When Al5GaP6 in P31m is calculated with GGA-PBEsol, the computed energy band gap is 1.61 eV. When ordered In0.2Al0.8Sb in R3m (at 1 gigapascals) is calculated with GGA-PBEsol, the computed energy band gap is 0.84 eV. When Cr2HF in P-4m2 (at 6 gigapascals) is calculated with GGA-PBEsol (remark: not the ground state), the computed energy band gap is 0.00 eV. We ran GW (G₀W₀@PBE) on LiZnN in F-43m (-0.8% biaxial strain in the (110) plane) and found that its computed energy band gap is 1.49 eV. As measured, unstrained LiZnN (F-43m) has a band gap of 1.98 eV (photoacoustic spectroscopy). We ran HSE06@PBE on GaAlSe3 in C2/m and found that its computed energy band gap is 1.08 eV. When ThCN in C2/m is calculated with HSE, the computed energy band gap is 2.42 eV. We ran GGA-PBEsol on NiCuIn in P3m1 and found that its computed energy band gap is 0.00 eV. When K2BaSnO4 in C2/m (+1.2% biaxial strain in the (100) plane) is calculated with GGA-PBE, the computed energy band gap is 1.67 eV. When Ba3HfZr2O9 in Cmmm is calculated with r²SCAN, the computed energy band gap is 3.82 eV. We ran GGA-PBE on ordered Ta0.5Nb0.5Co3 in P4/mmm and found that its computed energy band gap is 0.00 eV. We ran DFT-LDA on NaLaS2 (sodium lanthanum sulfide) in R-3m (lattice fixed to that of NaLuS2) and found that its computed energy band gap is 1.70 eV. We ran WC on ordered Cd0.5Zn0.5Se in R3m and found that its computed energy band gap is 0.58 eV. In experiments on Cd0.5Zn0.5Se (alloy, F-43m), the band gap is 2.1 eV (experimental value quoted from Adachi's 2009 compilation). We ran r²SCAN on a nanosheet of WReO6 (biaxial in-plane strain ε = +1.2%) and found that its computed energy band gap is 0.00 eV. When Pt2PdNiGe4 in Pm (at 1.5 gigapascals) is calculated with GGA-PBE, the computed energy band gap is 0.00 eV. When BaMoS4 in I41/a (-3% uniaxial strain along [001]) is calculated with r²SCAN, the computed energy band gap is 1.30 eV. When TaRuAlCo in Pmmm (lattice fixed to that of TaRuIrCo) is calculated with r²SCAN, the computed energy band gap is 0.00 eV.